Relaxed structures from a DFT study of interstitial Si in Bi2Se3 (R-3m)

They can include metastable forms and reference structures, such as a clean host or a free molecule. Learned potentials proposed many of the starting structures, and made any amorphous part.

A periodic cell (Bi20Se30Si, charge +3, net moment 1 μB), relaxed in HSE06 with forces of up to 0.16 eV/Å left:
51
Lattice="-10.3616 3.5894 0 -4.1447 -4.7858 -9.76 -6.217 -5.9823 9.76" pbc="T T T"
Se -14.491 -1.203 -9.756
Bi -12.416 -2.551 -7.882
Bi -8.309 -2.426 -7.843
Se -14.46 -3.585 -6.296
Se -10.341 -3.611 -6.285
Se -6.189 -3.555 -6.343
Se -12.435 0.217 -6.246
Se -16.605 -4.807 -3.5
Se -12.44 -4.772 -3.493
Se -8.265 -4.809 -3.516
Se -14.53 -1.22 -3.455
Se -10.332 -1.215 -3.484
Se -6.244 -1.225 -3.459
Bi -14.544 -5.96 -2.014
Bi -10.364 -5.958 -1.972
Bi -6.291 -5.997 -2.004
Bi -12.434 -2.378 -2.015
Bi -8.305 -2.418 -1.959
Bi -18.674 -5.98 -1.949
Bi -4.318 -2.461 -1.841
Bi -10.172 1.084 -1.845
Se -8.292 -7.181 -0.057
Se -16.581 -7.173 -0.019
Se -12.424 -7.163 -0.014
Se -10.367 -3.595 0.026
Se -6.215 -3.616 -0.014
Se -8.271 0.01 0.033
Se -4.135 -0.027 -0.005
Se -14.44 -3.61 0.063
Se -12.501 -0.051 0.088
Bi -10.446 -8.447 1.714
Bi -16.542 -4.862 1.72
Bi -8.336 -4.681 1.747
Bi -12.611 -4.654 1.844
Bi -2.017 -1.165 1.933
Bi -14.356 -1.048 1.877
Bi -10.326 -1.205 1.977
Bi -6.127 -1.207 1.994
Se -14.547 -5.954 3.378
Se -12.46 -2.363 3.448
Se -8.27 -2.41 3.432
Se -10.162 -6.071 3.51
Se -6.414 -6.106 3.522
Se -4.07 -2.36 3.493
Si -8.289 -7.17 4.239
Se -10.364 -3.576 6.29
Se -6.238 -3.566 6.31
Se -14.508 -3.671 6.356
Se -8.288 -7.198 6.502
Bi -12.371 -4.813 7.832
Bi -8.306 -4.592 7.906

A periodic cell (Bi20Se30Si, charge +2), relaxed in HSE06:
51
Lattice="-10.3616 3.5894 0 -4.1447 -4.7858 -9.76 -6.217 -5.9823 9.76" pbc="T T T"
Bi -12.4 -2.462 -7.901
Bi -8.327 -2.474 -7.891
Se -10.383 -3.667 -6.399
Se -14.501 -3.622 -6.385
Se -6.596 -3.833 -6.203
Se -12.075 -0.265 -6.211
Se -16.531 -4.863 -3.536
Se -8.307 -4.875 -3.516
Se -12.451 -4.814 -3.516
Se -14.551 -1.263 -3.486
Se -10.333 -1.231 -3.467
Se -6.18 -1.24 -3.478
Bi -18.646 -6.061 -2.091
Bi -10.37 -5.996 -2.075
Bi -14.543 -5.986 -2.02
Bi -6.186 -5.984 -2.032
Bi -10.346 1.087 -2.035
Bi -12.419 -2.451 -1.905
Bi -8.264 -2.443 -1.944
Bi -4.158 -2.418 -1.89
Se -16.603 -7.212 -0.086
Se -6.209 -3.661 -0.091
Se -14.509 -3.617 -0.078
Se -10.351 -3.632 -0.108
Se -8.278 -0.064 -0.097
Se -12.413 -0.048 -0.062
Se -4.13 -0.034 -0.094
Se -10.364 -10.571 0.052
Se -12.24 -7.369 0.074
Se -8.497 -7.342 0.069
Si -10.357 -8.419 0.906
Bi -14.504 -1.259 1.845
Bi -6.198 -1.259 1.834
Bi -10.349 -1.225 1.844
Bi -16.527 -4.87 1.89
Bi -12.408 -4.758 1.867
Bi -8.265 -4.781 1.904
Bi -2.12 -1.283 1.898
Se -14.455 -6.016 3.368
Se -6.211 -6.02 3.392
Se -4.148 -2.463 3.385
Se -12.436 -2.405 3.374
Se -8.253 -2.401 3.378
Se -10.346 -5.594 3.548
Bi -10.372 -8.405 3.617
Se -8.31 -7.274 6.241
Se -14.512 -3.662 6.227
Se -6.225 -3.643 6.183
Se -10.369 -3.583 6.254
Bi -8.319 -4.835 7.66
Bi -12.424 -4.811 7.802

A periodic cell (Bi20Se30Si, charge +1, net moment 1 μB), relaxed in HSE06 with forces of up to 0.20 eV/Å left:
51
Lattice="-10.3616 3.5894 0 -4.1447 -4.7858 -9.76 -6.217 -5.9823 9.76" pbc="T T T"
Bi -12.408 -2.47 -7.913
Bi -8.334 -2.462 -7.898
Se -10.385 -3.669 -6.413
Se -14.502 -3.634 -6.396
Se -6.586 -3.816 -6.222
Se -12.085 -0.264 -6.243
Se -16.527 -4.885 -3.518
Se -8.311 -4.876 -3.512
Se -12.446 -4.811 -3.511
Se -14.549 -1.273 -3.457
Se -6.172 -1.235 -3.484
Se -10.333 -1.225 -3.447
Bi -18.636 -6.073 -2.084
Bi -10.374 -5.988 -2.069
Bi -14.529 -5.999 -1.997
Bi -6.21 -6.006 -2.018
Bi -10.34 1.11 -2.021
Bi -12.419 -2.451 -1.902
Bi -8.268 -2.442 -1.95
Bi -4.154 -2.419 -1.885
Se -16.598 -7.212 -0.083
Se -6.215 -3.669 -0.098
Se -14.512 -3.622 -0.08
Se -10.335 -3.637 -0.107
Se -8.276 -0.06 -0.102
Se -12.419 -0.036 -0.067
Se -4.133 -0.034 -0.09
Se -10.371 -10.572 0.065
Se -12.234 -7.366 0.072
Se -8.496 -7.344 0.075
Si -10.358 -8.42 0.94
Bi -12.419 -4.758 1.85
Bi -14.508 -1.257 1.825
Bi -6.194 -1.26 1.817
Bi -10.344 -1.229 1.83
Bi -16.526 -4.86 1.885
Bi -8.262 -4.783 1.892
Bi -2.113 -1.28 1.897
Se -12.437 -2.405 3.349
Se -14.451 -6.014 3.359
Se -6.208 -6.013 3.375
Se -4.156 -2.469 3.371
Se -8.26 -2.395 3.361
Se -10.355 -5.595 3.529
Bi -10.37 -8.397 3.65
Se -8.305 -7.262 6.248
Se -14.504 -3.66 6.223
Se -6.223 -3.65 6.211
Se -10.367 -3.586 6.265
Bi -8.328 -4.834 7.674
Bi -12.422 -4.813 7.813

A periodic cell (Bi20Se30Si), relaxed in HSE06:
51
Lattice="-10.3616 3.5894 0 -4.1447 -4.7858 -9.76 -6.217 -5.9823 9.76" pbc="T T T"
Bi -12.5 -2.492 -7.914
Bi -8.358 -2.427 -7.883
Se -14.519 -3.629 -6.36
Se -6.269 -3.601 -6.368
Se -10.415 -3.631 -6.35
Se -12.624 -0.202 -6.298
Se -8.403 -4.864 -3.494
Se -16.632 -4.825 -3.506
Se -12.483 -4.802 -3.453
Se -14.655 -1.271 -3.487
Se -6.305 -1.313 -3.509
Se -10.42 -1.25 -3.521
Bi -14.583 -5.964 -1.969
Bi -6.318 -6.049 -1.971
Bi -4.353 -2.538 -1.967
Bi -8.382 -2.445 -2.023
Bi -10.255 1.121 -2.001
Bi -18.673 -5.977 -1.855
Bi -10.429 -5.94 -1.857
Bi -12.493 -2.428 -1.898
Se -6.151 -3.558 -0.157
Se -8.311 -0.044 -0.153
Se -16.617 -7.28 -0.104
Se -10.496 -3.535 -0.053
Se -12.39 0.019 -0.07
Se -12.511 -7.25 -0.034
Se -8.346 -7.24 -0.016
Se -14.646 -3.578 -0.021
Se -4.124 -0.056 0.01
Bi -10.463 -8.44 1.834
Bi -12.593 -4.755 1.825
Bi -2.05 -1.184 1.82
Bi -14.396 -1.147 1.767
Bi -10.325 -1.248 1.862
Bi -6.168 -1.209 1.875
Bi -16.802 -4.919 2.133
Bi -8.496 -4.893 2.192
Se -12.369 -2.363 3.335
Se -4.08 -2.331 3.327
Se -10.626 -5.985 3.45
Se -14.558 -6.002 3.451
Se -8.288 -2.413 3.466
Si -7.096 -6.494 3.862
Se -15.509 -1.862 4.177
Se -8.036 -7.028 5.932
Se -10.385 -3.558 6.267
Se -14.398 -3.709 6.362
Se -6.272 -3.475 6.374
Bi -8.315 -4.691 7.751
Bi -12.406 -4.83 7.88
Se -6.217 -5.967 9.685

A periodic cell (Bi20Se30Si, charge -2), relaxed in HSE06 with forces of up to 0.13 eV/Å left:
51
Lattice="-10.3616 3.5894 0 -4.1447 -4.7858 -9.76 -6.217 -5.9823 9.76" pbc="T T T"
Bi -12.382 -2.488 -7.902
Bi -8.223 -2.452 -7.91
Se -10.306 -3.655 -6.352
Se -14.419 -3.633 -6.345
Se -6.176 -3.607 -6.293
Se -12.321 -0.148 -6.324
Se -16.482 -4.84 -3.457
Se -12.39 -4.803 -3.453
Se -8.313 -4.833 -3.461
Se -14.42 -1.254 -3.48
Se -10.3 -1.276 -3.463
Se -6.254 -1.371 -3.356
Bi -18.59 -6.001 -1.952
Bi -6.181 -6.013 -1.963
Bi -4.062 -2.455 -1.982
Bi -12.32 -2.405 -1.958
Bi -10.415 1.327 -1.986
Bi -14.392 -5.988 -1.859
Bi -10.313 -6.036 -1.908
Bi -8.31 -2.478 -1.853
Se -6 -3.543 -0.198
Se -8.291 -7.218 -0.098
Se -10.229 3.468 -0.096
Se -16.526 -7.231 -0.04
Se -12.374 -7.242 0.025
Se -14.575 -3.511 -0.015
Se -8.172 -0.073 -0.035
Se -4.037 -0.051 -0.017
Se -12.301 -0.011 -0.02
Se -10.36 -3.706 0.087
Bi -16.573 -4.815 1.829
Bi -12.55 -4.745 1.801
Bi -10.334 -1.234 1.84
Bi -6.216 -1.207 1.846
Bi -14.436 -1.109 1.842
Bi -2.013 -1.207 1.887
Bi -10.219 -8.482 2.023
Bi -8.103 -4.815 2.043
Se -14.651 -6.011 3.331
Se -12.421 -2.298 3.326
Se -5.995 -6.007 3.441
Se -4.024 -2.358 3.423
Se -8.221 -2.414 3.473
Si -9.601 -6.402 3.671
Se -11.533 -5.417 4.193
Se -8.559 -6.973 5.659
Se -14.416 -3.642 6.271
Se -6.161 -3.624 6.282
Se -10.232 -3.541 6.438
Bi -8.17 -4.916 7.791
Bi -12.424 -4.832 7.835

A periodic cell (Bi20Se30Si, charge -1, net moment 1 μB), relaxed in HSE06 with forces of up to 0.14 eV/Å left:
51
Lattice="-10.3616 3.5894 0 -4.1447 -4.7858 -9.76 -6.217 -5.9823 9.76" pbc="T T T"
Bi -12.391 -2.476 -7.926
Bi -8.224 -2.448 -7.91
Se -14.441 -3.626 -6.371
Se -10.325 -3.642 -6.378
Se -6.172 -3.616 -6.308
Se -12.292 -0.159 -6.316
Se -16.504 -4.836 -3.459
Se -12.389 -4.797 -3.455
Se -8.301 -4.848 -3.476
Se -14.452 -1.268 -3.477
Se -10.286 -1.3 -3.476
Se -6.282 -1.384 -3.37
Bi -6.199 -6.031 -1.969
Bi -4.16 -2.483 -1.959
Bi -10.301 1.225 -2.024
Bi -18.608 -5.985 -1.932
Bi -10.312 -6.023 -1.912
Bi -14.4 -5.95 -1.866
Bi -8.307 -2.506 -1.856
Bi -12.337 -2.407 -1.946
Se -6.046 -3.562 -0.163
Se -16.533 -7.235 -0.052
Se -8.295 -7.219 -0.081
Se -12.301 -0.003 -0.05
Se -8.232 -0.04 -0.105
Se -10.278 3.474 -0.134
Se -12.371 -7.255 0.001
Se -14.546 -3.513 -0.007
Se -4.064 -0.037 -0.042
Se -10.362 -3.705 0.076
Bi -16.554 -4.815 1.827
Bi -12.515 -4.733 1.812
Bi -10.321 -1.232 1.84
Bi -14.424 -1.123 1.828
Bi -6.195 -1.208 1.852
Bi -1.999 -1.194 1.852
Bi -10.188 -8.48 2.078
Bi -8.095 -4.844 2.107
Se -14.616 -6.002 3.323
Se -12.422 -2.32 3.328
Se -5.974 -6.01 3.449
Se -4.062 -2.34 3.386
Se -8.218 -2.402 3.462
Si -9.538 -6.431 3.776
Se -11.495 -5.451 4.229
Se -8.497 -7.005 5.822
Se -14.393 -3.64 6.271
Se -6.176 -3.601 6.279
Se -10.264 -3.481 6.392
Bi -12.396 -4.826 7.828
Bi -8.235 -4.778 7.783

A periodic cell (Bi20Se30Si, charge +1, net moment 1 μB), relaxed in HSE06:
51
Lattice="-10.3616 3.5894 0 -4.1447 -4.7858 -9.76 -6.217 -5.9823 9.76" pbc="T T T"
Bi -12.493 -2.499 -7.907
Bi -8.339 -2.454 -7.88
Se -6.258 -3.609 -6.353
Se -14.519 -3.622 -6.337
Se -10.407 -3.641 -6.349
Se -12.561 -0.173 -6.333
Se -16.632 -4.826 -3.5
Se -12.48 -4.796 -3.461
Se -8.387 -4.848 -3.505
Se -14.621 -1.272 -3.492
Se -6.296 -1.277 -3.497
Se -10.414 -1.242 -3.509
Bi -14.574 -5.969 -1.965
Bi -6.314 -6.042 -1.976
Bi -4.342 -2.531 -1.954
Bi -8.375 -2.442 -2.007
Bi -10.253 1.134 -1.998
Bi -18.669 -5.975 -1.867
Bi -10.421 -5.926 -1.876
Bi -12.501 -2.423 -1.926
Se -6.154 -3.56 -0.16
Se -16.624 -7.227 -0.053
Se -12.415 0.006 -0.052
Se -8.329 -0.04 -0.132
Se -12.498 -7.247 -0.038
Se -8.336 -7.223 -0.012
Se -14.638 -3.581 -0.019
Se -10.45 -3.559 -0.015
Se -4.12 -0.055 -0.003
Bi -10.449 -8.451 1.84
Bi -12.589 -4.758 1.825
Bi -2.048 -1.199 1.846
Bi -14.385 -1.136 1.754
Bi -10.339 -1.234 1.871
Bi -6.184 -1.218 1.884
Bi -16.744 -4.93 2.024
Bi -8.509 -4.892 2.101
Se -12.403 -2.371 3.35
Se -14.561 -6.011 3.424
Se -10.597 -5.97 3.428
Se -8.305 -2.428 3.438
Se -4.102 -2.351 3.354
Si -7.168 -6.543 3.884
Se -15.638 -1.854 4.196
Se -8.076 -7.053 5.963
Se -10.394 -3.569 6.275
Se -14.403 -3.697 6.36
Se -6.263 -3.467 6.362
Bi -8.307 -4.683 7.771
Bi -12.392 -4.849 7.865
Se -6.229 -5.972 9.702

A periodic cell (Bi20Se30Si, charge +4), relaxed in DD-RSH-CAM:
51
Lattice="-10.3616 3.5894 0 -4.1447 -4.7858 -9.76 -6.217 -5.9823 9.76" pbc="T T T"
Se -4.148 -4.79 -9.752
Bi -12.418 -2.589 -7.943
Bi -8.314 -2.435 -7.822
Se -14.454 -3.576 -6.287
Se -10.364 -3.625 -6.294
Se -6.185 -3.546 -6.33
Se -12.452 0.209 -6.211
Se -8.285 -4.798 -3.554
Se -16.619 -4.807 -3.541
Se -12.456 -4.768 -3.507
Se -14.54 -1.227 -3.472
Se -10.331 -1.205 -3.475
Se -6.247 -1.234 -3.455
Bi -14.553 -5.956 -2.035
Bi -10.38 -5.956 -1.966
Bi -6.3 -6.006 -2.026
Bi -8.311 -2.475 -1.998
Bi -12.445 -2.375 -2.015
Bi -18.675 -5.959 -1.949
Bi -10.145 1.124 -1.886
Bi -4.322 -2.47 -1.845
Se -8.297 -7.175 -0.063
Se -16.589 -7.183 -0.014
Se -12.431 -7.149 -0.013
Se -10.366 -3.57 0.035
Se -6.214 -3.627 -0.013
Se -4.13 -0.023 -0.009
Se -14.457 -3.601 0.086
Se -12.489 -0.039 0.091
Se -8.262 0.024 0.056
Bi -10.436 -8.431 1.728
Bi -16.558 -4.866 1.735
Bi -12.607 -4.659 1.846
Bi -8.328 -4.691 1.765
Bi -14.321 -1.04 1.853
Bi -10.331 -1.225 2.015
Bi -6.11 -1.231 2
Bi -2.023 -1.167 1.961
Se -14.556 -5.957 3.382
Se -6.417 -6.101 3.546
Se -12.454 -2.368 3.477
Se -8.249 -2.422 3.458
Se -4.069 -2.366 3.527
Se -10.153 -6.075 3.553
Si -8.28 -7.18 4.238
Se -14.483 -3.654 6.316
Se -10.356 -3.57 6.254
Se -6.243 -3.553 6.296
Se -8.275 -7.196 6.503
Bi -12.335 -4.803 7.817
Bi -8.309 -4.588 7.906

A periodic cell (Bi20Se30Si, charge +3, net moment 1 μB), relaxed in DD-RSH-CAM with forces of up to 0.12 eV/Å left:
51
Lattice="-10.3616 3.5894 0 -4.1447 -4.7858 -9.76 -6.217 -5.9823 9.76" pbc="T T T"
Bi -12.416 -2.546 -7.88
Bi -8.307 -2.426 -7.827
Se -14.469 -3.575 -6.279
Se -10.345 -3.608 -6.271
Se -6.18 -3.555 -6.334
Se -12.432 0.196 -6.257
Se -16.609 -4.806 -3.524
Se -12.436 -4.772 -3.507
Se -8.272 -4.807 -3.536
Se -14.541 -1.211 -3.468
Se -10.334 -1.218 -3.495
Se -6.231 -1.226 -3.465
Bi -18.675 -5.977 -1.96
Bi -14.541 -5.952 -2.023
Bi -10.365 -5.958 -1.977
Bi -6.284 -6.003 -2.006
Bi -12.443 -2.371 -2.02
Bi -8.301 -2.424 -1.977
Bi -4.308 -2.459 -1.831
Bi -10.178 1.082 -1.842
Se -8.293 -7.177 -0.059
Se -16.581 -7.182 -0.022
Se -12.432 -7.148 -0.007
Se -14.447 -3.605 0.046
Se -10.371 -3.576 0.017
Se -6.223 -3.618 -0.009
Se -8.26 0.001 0.034
Se -4.141 -0.024 0.002
Se -10.349 3.572 0.002
Se -12.484 -0.049 0.076
Bi -10.438 -8.439 1.72
Bi -16.539 -4.849 1.717
Bi -8.336 -4.689 1.751
Bi -12.579 -4.664 1.864
Bi -2.027 -1.174 1.941
Bi -14.372 -1.07 1.883
Bi -10.329 -1.198 1.986
Bi -6.127 -1.209 2.003
Se -14.543 -5.952 3.382
Se -8.27 -2.416 3.445
Se -10.184 -6.071 3.513
Se -6.399 -6.095 3.514
Se -12.455 -2.362 3.459
Se -4.076 -2.377 3.513
Si -8.287 -7.173 4.244
Se -14.505 -3.66 6.346
Se -10.362 -3.581 6.278
Se -6.247 -3.571 6.299
Se -8.282 -7.195 6.533
Bi -12.37 -4.813 7.823
Bi -8.31 -4.594 7.913

A periodic cell (Bi20Se30Si, charge +2), relaxed in DD-RSH-CAM:
51
Lattice="-10.3616 3.5894 0 -4.1447 -4.7858 -9.76 -6.217 -5.9823 9.76" pbc="T T T"
Bi -12.403 -2.463 -7.899
Bi -8.327 -2.47 -7.89
Se -10.383 -3.666 -6.388
Se -14.501 -3.621 -6.369
Se -6.601 -3.835 -6.193
Se -12.07 -0.267 -6.2
Se -16.531 -4.863 -3.551
Se -8.308 -4.878 -3.53
Se -12.452 -4.812 -3.531
Se -14.548 -1.267 -3.497
Se -10.331 -1.235 -3.479
Se -6.182 -1.238 -3.487
Bi -18.646 -6.061 -2.097
Bi -10.372 -5.996 -2.08
Bi -14.541 -5.986 -2.023
Bi -6.19 -5.988 -2.036
Bi -10.344 1.088 -2.039
Bi -12.417 -2.451 -1.909
Bi -8.264 -2.446 -1.947
Bi -4.158 -2.42 -1.892
Se -16.604 -7.21 -0.086
Se -6.208 -3.663 -0.09
Se -14.51 -3.616 -0.078
Se -10.35 -3.635 -0.107
Se -8.278 -0.064 -0.096
Se -12.412 -0.047 -0.062
Se -4.13 -0.033 -0.093
Se -10.365 -10.573 0.05
Se -12.241 -7.367 0.073
Se -8.496 -7.341 0.067
Si -10.357 -8.418 0.908
Bi -14.504 -1.259 1.849
Bi -6.198 -1.26 1.838
Bi -10.348 -1.226 1.849
Bi -16.527 -4.867 1.893
Bi -12.411 -4.759 1.868
Bi -8.263 -4.781 1.905
Bi -2.118 -1.284 1.9
Se -14.455 -6.014 3.383
Se -6.21 -6.019 3.409
Se -4.147 -2.463 3.4
Se -12.436 -2.404 3.388
Se -8.253 -2.4 3.393
Bi -10.372 -8.404 3.633
Se -10.346 -5.588 3.555
Se -8.309 -7.275 6.231
Se -14.511 -3.664 6.21
Se -10.37 -3.582 6.24
Se -6.226 -3.645 6.166
Bi -8.319 -4.833 7.656
Bi -12.424 -4.808 7.799

A periodic cell (Bi20Se30Si, charge +1, net moment 1 μB), relaxed in DD-RSH-CAM with forces of up to 0.15 eV/Å left:
51
Lattice="-10.3616 3.5894 0 -4.1447 -4.7858 -9.76 -6.217 -5.9823 9.76" pbc="T T T"
Bi -12.411 -2.471 -7.911
Bi -8.333 -2.458 -7.896
Se -10.385 -3.668 -6.402
Se -14.502 -3.633 -6.381
Se -6.59 -3.82 -6.211
Se -12.079 -0.267 -6.232
Se -16.53 -4.885 -3.533
Se -8.312 -4.878 -3.527
Se -12.448 -4.81 -3.525
Se -14.546 -1.276 -3.467
Se -10.33 -1.23 -3.461
Se -6.173 -1.233 -3.495
Bi -18.637 -6.073 -2.09
Bi -10.375 -5.989 -2.074
Bi -14.526 -5.999 -2
Bi -6.215 -6.009 -2.022
Bi -8.269 -2.445 -1.954
Bi -10.338 1.111 -2.025
Bi -12.416 -2.451 -1.907
Bi -4.153 -2.421 -1.888
Se -16.599 -7.211 -0.083
Se -6.213 -3.669 -0.097
Se -14.512 -3.621 -0.081
Se -10.334 -3.639 -0.106
Se -8.277 -0.061 -0.101
Se -12.417 -0.035 -0.066
Se -4.133 -0.034 -0.089
Se -10.372 -10.573 0.064
Se -12.236 -7.364 0.07
Se -8.493 -7.343 0.072
Si -10.358 -8.418 0.944
Bi -14.509 -1.256 1.83
Bi -6.195 -1.261 1.823
Bi -10.345 -1.23 1.836
Bi -16.527 -4.857 1.888
Bi -12.422 -4.759 1.85
Bi -8.259 -4.783 1.894
Bi -2.111 -1.281 1.9
Se -14.45 -6.012 3.375
Se -6.207 -6.012 3.392
Se -4.156 -2.469 3.386
Se -12.438 -2.405 3.364
Se -8.261 -2.394 3.377
Se -10.354 -5.587 3.536
Bi -10.37 -8.396 3.67
Se -8.304 -7.262 6.238
Se -14.504 -3.662 6.205
Se -6.225 -3.651 6.194
Se -10.369 -3.586 6.251
Bi -8.327 -4.832 7.671
Bi -12.423 -4.81 7.809

A periodic cell (Bi20Se30Si), relaxed in DD-RSH-CAM with forces of up to 0.17 eV/Å left:
51
Lattice="-10.3616 3.5894 0 -4.1447 -4.7858 -9.76 -6.217 -5.9823 9.76" pbc="T T T"
Bi -12.496 -2.492 -7.912
Bi -8.353 -2.426 -7.874
Se -6.26 -3.599 -6.357
Se -14.52 -3.625 -6.344
Se -10.414 -3.623 -6.343
Se -12.624 -0.201 -6.299
Se -8.407 -4.861 -3.498
Se -16.637 -4.83 -3.515
Se -12.482 -4.805 -3.463
Se -14.647 -1.269 -3.497
Se -6.286 -1.306 -3.52
Se -10.425 -1.25 -3.528
Bi -14.583 -5.969 -1.978
Bi -6.32 -6.047 -1.978
Bi -4.333 -2.532 -1.974
Bi -8.374 -2.437 -2.03
Bi -10.258 1.122 -1.994
Bi -18.674 -5.98 -1.863
Bi -10.435 -5.951 -1.864
Bi -12.499 -2.423 -1.913
Se -6.16 -3.559 -0.156
Se -16.611 -7.276 -0.097
Se -10.482 -3.539 -0.057
Se -8.308 -0.052 -0.144
Se -12.393 0.015 -0.069
Se -12.515 -7.24 -0.029
Se -8.342 -7.23 -0.01
Se -14.651 -3.59 -0.025
Se -4.122 -0.055 0.005
Bi -10.459 -8.43 1.841
Bi -12.586 -4.756 1.832
Bi -2.048 -1.183 1.832
Bi -14.407 -1.15 1.757
Bi -10.327 -1.244 1.872
Bi -6.171 -1.208 1.88
Bi -16.796 -4.922 2.123
Bi -8.496 -4.877 2.184
Se -12.378 -2.361 3.343
Se -4.086 -2.345 3.328
Se -14.557 -5.999 3.456
Se -10.62 -5.983 3.457
Se -8.284 -2.403 3.476
Si -7.106 -6.497 3.857
Se -15.514 -1.872 4.18
Se -8.043 -7.031 5.947
Se -10.389 -3.572 6.262
Se -14.406 -3.707 6.354
Se -6.272 -3.489 6.368
Bi -8.316 -4.69 7.762
Bi -12.413 -4.834 7.873
Se -6.221 -5.97 9.687

A periodic cell (Bi20Se30Si, charge -2), relaxed in DD-RSH-CAM with forces of up to 0.14 eV/Å left:
51
Lattice="-10.3616 3.5894 0 -4.1447 -4.7858 -9.76 -6.217 -5.9823 9.76" pbc="T T T"
Bi -12.385 -2.473 -7.909
Bi -8.235 -2.449 -7.909
Se -10.323 -3.648 -6.352
Se -14.418 -3.618 -6.341
Se -6.19 -3.602 -6.297
Se -12.311 -0.132 -6.328
Se -16.497 -4.845 -3.471
Se -12.389 -4.792 -3.465
Se -8.309 -4.834 -3.473
Se -14.423 -1.255 -3.479
Se -10.28 -1.272 -3.479
Se -6.228 -1.379 -3.354
Bi -18.602 -6.001 -1.956
Bi -6.19 -6.012 -1.969
Bi -4.062 -2.462 -1.954
Bi -12.323 -2.398 -1.952
Bi -10.379 1.278 -2.016
Bi -14.402 -5.973 -1.869
Bi -10.316 -6.029 -1.92
Bi -8.294 -2.481 -1.848
Se -6.024 -3.568 -0.173
Se -16.531 -7.229 -0.054
Se -8.295 -7.223 -0.096
Se -8.196 -0.057 -0.068
Se -10.252 3.478 -0.107
Se -12.373 -7.246 0.016
Se -14.55 -3.506 -0.022
Se -4.045 -0.057 -0.024
Se -12.299 -0.013 -0.018
Se -10.343 -3.697 0.082
Bi -16.573 -4.81 1.825
Bi -12.533 -4.744 1.806
Bi -10.319 -1.229 1.847
Bi -6.218 -1.213 1.846
Bi -2.007 -1.202 1.879
Bi -14.436 -1.124 1.85
Bi -10.229 -8.467 2.027
Bi -8.124 -4.828 2.05
Se -14.637 -6.014 3.327
Se -12.406 -2.311 3.335
Se -4.044 -2.347 3.416
Se -6.005 -6.017 3.45
Se -8.226 -2.407 3.478
Si -9.588 -6.419 3.71
Se -11.535 -5.437 4.217
Se -8.521 -7.003 5.755
Se -14.411 -3.654 6.254
Se -6.176 -3.618 6.27
Se -10.235 -3.529 6.41
Bi -8.192 -4.862 7.81
Bi -12.409 -4.84 7.824

A periodic cell (Bi20Se30Si, charge -1, net moment 1 μB), relaxed in DD-RSH-CAM:
51
Lattice="-10.3616 3.5894 0 -4.1447 -4.7858 -9.76 -6.217 -5.9823 9.76" pbc="T T T"
Bi -12.391 -2.473 -7.919
Bi -8.228 -2.447 -7.905
Se -14.441 -3.623 -6.354
Se -10.328 -3.643 -6.362
Se -6.178 -3.616 -6.294
Se -12.293 -0.156 -6.305
Se -16.506 -4.837 -3.477
Se -12.388 -4.796 -3.472
Se -8.3 -4.849 -3.494
Se -14.45 -1.266 -3.491
Se -10.28 -1.295 -3.494
Se -6.273 -1.384 -3.38
Bi -6.2 -6.029 -1.977
Bi -4.153 -2.483 -1.957
Bi -12.335 -2.405 -1.953
Bi -10.299 1.22 -2.028
Bi -18.607 -5.985 -1.94
Bi -10.313 -6.023 -1.921
Bi -14.401 -5.948 -1.872
Bi -8.303 -2.509 -1.863
Se -6.051 -3.567 -0.159
Se -16.533 -7.232 -0.052
Se -8.296 -7.219 -0.081
Se -8.246 -0.032 -0.115
Se -10.277 3.476 -0.133
Se -12.37 -7.256 0.001
Se -14.541 -3.51 -0.007
Se -12.303 -0.006 -0.048
Se -4.068 -0.038 -0.04
Se -10.356 -3.702 0.072
Bi -16.557 -4.812 1.832
Bi -12.513 -4.736 1.809
Bi -10.321 -1.232 1.847
Bi -14.424 -1.125 1.838
Bi -6.197 -1.208 1.858
Bi -2 -1.196 1.858
Bi -10.199 -8.482 2.074
Bi -8.099 -4.839 2.105
Se -14.612 -6.002 3.333
Se -12.419 -2.324 3.342
Se -4.068 -2.337 3.402
Se -5.977 -6.009 3.463
Se -8.223 -2.397 3.478
Si -9.534 -6.437 3.785
Se -11.494 -5.454 4.234
Se -8.485 -7.018 5.835
Se -14.395 -3.643 6.256
Se -6.178 -3.603 6.264
Se -10.261 -3.481 6.38
Bi -12.392 -4.826 7.822
Bi -8.232 -4.778 7.788

A periodic cell (Bi20Se30Si, charge +1, net moment 1 μB), relaxed in DD-RSH-CAM with forces of up to 0.14 eV/Å left:
51
Lattice="-10.3616 3.5894 0 -4.1447 -4.7858 -9.76 -6.217 -5.9823 9.76" pbc="T T T"
Bi -12.49 -2.492 -7.905
Bi -8.338 -2.454 -7.871
Se -14.519 -3.62 -6.327
Se -10.41 -3.635 -6.343
Se -6.251 -3.606 -6.345
Se -12.559 -0.168 -6.331
Se -16.638 -4.831 -3.51
Se -12.476 -4.799 -3.469
Se -8.388 -4.848 -3.51
Se -14.622 -1.267 -3.499
Se -6.282 -1.281 -3.509
Se -10.421 -1.244 -3.514
Bi -14.573 -5.968 -1.974
Bi -6.315 -6.045 -1.981
Bi -4.326 -2.525 -1.957
Bi -8.369 -2.436 -2.016
Bi -10.257 1.135 -1.993
Bi -18.67 -5.975 -1.871
Bi -10.423 -5.932 -1.878
Bi -12.509 -2.42 -1.937
Se -6.163 -3.564 -0.158
Se -16.619 -7.231 -0.057
Se -12.416 0.003 -0.055
Se -8.325 -0.047 -0.122
Se -12.503 -7.237 -0.033
Se -8.332 -7.214 -0.008
Se -14.641 -3.589 -0.02
Se -10.445 -3.556 -0.022
Se -4.118 -0.054 -0.006
Bi -10.442 -8.443 1.847
Bi -12.582 -4.755 1.83
Bi -14.397 -1.141 1.752
Bi -10.345 -1.233 1.879
Bi -6.185 -1.218 1.89
Bi -2.048 -1.2 1.854
Bi -16.738 -4.933 2.018
Bi -8.507 -4.88 2.095
Se -14.558 -6.008 3.427
Se -10.593 -5.97 3.434
Se -12.41 -2.368 3.359
Se -8.3 -2.419 3.446
Se -4.106 -2.362 3.36
Si -7.175 -6.547 3.877
Se -15.643 -1.854 4.204
Se -8.083 -7.058 5.974
Se -10.393 -3.577 6.27
Se -14.408 -3.693 6.353
Se -6.264 -3.475 6.357
Bi -8.307 -4.687 7.78
Bi -12.396 -4.857 7.857
Se -6.231 -5.975 9.702
